Computed values

With hybrid DFT (HSE06), we obtain for monoclinic Ga₂In₂As₂PSb (space group P2, #3) an electron effective mass of 0.04 m_e. Calculations on tetragonal RbNaMg₂As₂ (space group P4mm, #99) with PET-OMat-S (machine-learned potential) yield a bulk modulus B of 17 GPa. With DFT (r2SCAN), we obtain for K6B2AsP3 (space group P1) an a-axis lattice constant of 6.472 angstrom, a lattice parameter b of 6.490 angstrom, a lattice parameter c of 9.063 angstrom, a crystallographic density D_x of 1.989 g/cm3, an average distance from each atom to its closest neighbor of 2.462 angstrom and a mean nearest-neighbour distance of P of 1.768 angstrom. With DFT (PBEsol), we obtain for hexagonal CdZn₂O₃ (space group P6₃mc, #186) a ΔE_f of -1.28 eV per atom. With hybrid DFT (HSE06), we obtain for RhPdAs (space group P4/nmm) a ΔE_f of -0.70 eV per atom. With DFT (r2SCAN), we obtain for trigonal CdZnSSe (space group P3m1, #156) (-2.4% isotropic strain within the (0001) plane) an elastic strain energy of 9.763 meV/atom and an average of the two in-plane principal stresses (tension taken as positive) of -2.778 GPa. Calculations on trigonal Ti₃VAl₂C₂ (space group P3m1, #156) with TPSS (remark: doubtful: it includes the strain energy of another functional's geometry) yield a ΔE_f of -0.72 eV per atom. With DFT (PBEsol), we obtain for D019 WCo₃ (uniaxially strained by -1% along [0001]) (remark: without LO-TO splitting) a highest phonon wavenumber at q = 0 (without LO–TO splitting) of 322 cm^-1. Calculations on tetragonal Cs₂Na₂OI₂ (space group I4/mmm, #139) with MACE-MPA-0 (machine-learned potential) yield an elastic tensor component C11 of 24.91 GPa, an elastic tensor component C12 of 20.40 GPa, an elastic tensor component C13 of 2.49 GPa, an elastic tensor component C33 of 17.29 GPa, an elastic tensor component C44 of -0.06 GPa and a highest Gamma-point phonon wavenumber of the calculated cell of 275.3 cm^-1. With SCAN, we obtain for rhombohedral CaAgSI (space group R3̄m, #166) a calculated smallest direct gap of 2.009 eV. With DFT (r2SCAN), we obtain for Si2CGe (space group P-4m2) (at 2.5 GPa) an electronic DOS in a window of about ±0.2 eV centered on the Fermi energy of 0.133 states/eV per atom, a Drude plasma energy ħω_p averaged over directions of 2.255 eV, an in-plane Drude plasma frequency of 2.391 eV, a c-axis Drude plasma frequency of 1.954 eV, a directionally averaged resistivity–mean free path product of 53.60 10⁻¹⁶ Ω m² and an in-plane ρλ product of 46.37 10⁻¹⁶ Ω m². With WC, we obtain for LaRh2NiB (space group P4/mmm) a calculated band-gap energy of 0.00 eV. With DFT (PBEsol), we obtain for rhombohedral CsCd₂BO₃BrCl (space group R3, #146) (remark: without LO-TO splitting) a highest phonon wavenumber at q = 0 (without LO–TO splitting) of 1223 cm^-1. Calculations on cubic Sr₂ZrFeO₆ (space group Fm3̄m, #225) with LDA+U yield an electronic DOS in a window of about ±0.2 eV centered on the Fermi energy of 0.139 states/eV per atom, a spin polarization near E_F of 99.71 % and a largest atomic spin magnetic moment of 3.730 μB. Calculations on orthorhombic SnGe₅ (space group Imm2, #44) ((010) in-plane biaxial strain of +4.5%, no out-of-plane cell relaxation) with GFN1-xTB (tight binding) (remark: without LO-TO splitting) yield a highest phonon wavenumber at q = 0 (without LO–TO splitting) of 209 cm^-1. Calculations on rhombohedral CaMgSn₂O₆ (space group R3, #146) with DFT (PBEsol) yield a ΔE_f of -2.24 eV per atom. Calculations on Ni2PtAg3Bi6 (space group R-3) with PET-OMAD-S (machine-learned potential) yield a softest optical mode frequency at q = 0 (negative if unstable) of 48.43 cm^-1. Calculations on orthorhombic Sr₂AuNi₂ (space group Immm, #71) with DFT (r2SCAN) yield an electronic DOS in a window of about ±0.2 eV centered on the Fermi energy of 0.508 states/eV per atom, a Drude plasma energy ħω_p averaged over directions of 3.414 eV and a directionally averaged resistivity–mean free path product of 19.79 10⁻¹⁶ Ω m². With HISS, we obtain for tetragonal Zr₅Zn (space group P4/mmm, #123) an electronic DOS in a window of about ±0.2 eV centered on the Fermi energy of 0.948 states/eV per atom. Calculations on Sm2O2S (space group P-3m1) with DFT (PBEsol) yield a V/N of 16.9 Å³ per atom. Experiment gives Sm2O2S (P-3m1) a volume of 17.64 Å³/atom (diffraction). With PBEsol+DMFT, we obtain for tetragonal MnGaGe (space group P4/nmm, #129) (-1.2% isotropic strain within the (100) plane) a largest paramagnetic-state d-shell local moment at long times of 2.284 μB and a highest instantaneous on-site magnetic moment of the d electrons of 2.820 μB. With DFT (r2SCAN), we obtain for orthorhombic Ca₂GeSe₄ (space group Ama2, #40) (remark: without LO-TO splitting) a highest phonon wavenumber at q = 0 (without LO–TO splitting) of 294 cm^-1. With r2SCAN+rVV10, we obtain for cubic Co₇Cu (space group Fm3̄m, #225) an electronic DOS in a window of about ±0.2 eV centered on the Fermi energy of 0.872 states/eV per atom, a spin polarization near E_F of -68.53 % and a largest atomic spin magnetic moment of 1.925 μB. Calculations on cubic Sr₂RuH₆ (space group Fm3̄m, #225) with DFT (r2SCAN) yield a V/N of 12.2 Å³ per atom. Measurements on it find a volume of 12.19 Å³/atom (diffraction).